Simulation summary

At the MEAM (force field) level, neutral V_Mo in Mo (Im-3m) (supercell size: 32 atoms, reference: pure elements) shows a defect formation energy of 3.17 eV. Experiment gives Mo (Im-3m) a vacancy formation energy of 3 eV (by positron annihilation).
At the PW91 level, P_Si (site 3 of 4) in ordered Sn0.2Ge0.4Si0.4 (Cm) (site fraction 1/12) (remark: doubtful: it includes the strain energy of another functional's geometry) shows a substitution energy E_sub of 0.21 eV.